We ran GGA-PBEsol on FeRh2In (P4/mmm) (uniaxial [100] strain of -4.5%) and found that its lowest optical-branch frequency at the BZ center (negative for an imaginary mode) is 133.5 cm^-1.
When ZnBeSe2 (I-42d) (+1.5% shear, axes [110] and [001]) is calculated with CHGNet 0.3.0 (machine-learned potential), the strain energy per atom is 0.312 meV per atom and the stress in shear is 0.351 GPa.
When Sb2Ti4O11 (C2/m) is calculated with r²SCAN, the mean atomic volume is 12.1 Å^3/atom.
We ran rVV10 on GeSe (P4/nmm) (on the lattice of GeS) and found that its ω_max(Γ) of the simulation cell is 114.7 cm^-1.
When RuAl2 (I4/mmm) is calculated with r²SCAN (remark: without LO-TO splitting), the highest Γ-point phonon frequency is 457 cm^-1.
We ran GGA-PBEsol on Y3Lu3WO12 (R3) and found that its theoretical electronic band gap is 2.86 eV.
We ran MS0 on ZrGeTe (P4/nmm) and found that its mean atomic volume is 21.3 Å^3/atom. Measurements on it find a volume of 21.42 Å³/atom (diffraction).
We ran r2SCAN+D3(BJ) on HfTeSe (C2/m) and found that its mean atomic volume is 28.3 Å^3/atom.
We ran BEEF-vdW on Ti2VSi2 (P4/mbm) and found that its density of electronic states g(E) within roughly 0.2 eV on either side of the Fermi level is 0.565 states/eV per atom.
When SnZrI4Cl2 (P-1) is calculated with CAM-B3LYP, the isotropic shear modulus μ (Hill approximation) is 7.59 GPa, the VRH Young's modulus is 18.36 GPa, the ω_max(Γ) of the simulation cell is 270.9 cm^-1, the energy relative to the composition-weighted average of SnZrCl6 and SnZrI6 in their R-3 forms is 13.75 meV per atom, the Poisson's ratio (Hill) is 0.210 and the longitudinal wave velocity of the polycrystalline aggregate is 2.261 km/s.
When InGaSb2 (P-4m2) (+3.6% shear, axes [110] and [001]) is calculated with PBE0, the theoretical electronic band gap is 0.76 eV. When unstrained Ga0.5In0.5Sb (alloy, F-43m) is measured, the band gap is 0.43 eV.
We ran PET-OMAD-S+D3(BJ) (machine-learned potential) on Ca2CuO2Cl (R-3m) and found that its lowest optical-branch frequency at the BZ center (negative for an imaginary mode) is 93.25 cm^-1, its Tr(κ_L)/3 at 300 K is 6.462 W/(m·K), its phonon thermal conductivity κ_ph in the plane normal to c at 300 K is 6.866 W/(m·K), its lattice thermal conductivity κ_L along c at 300 K is 5.654 W/(m·K) and its mean phonon thermal conductivity κ_ph at 300 K, excluding phonon-isotope scattering is 6.603 W/(m·K).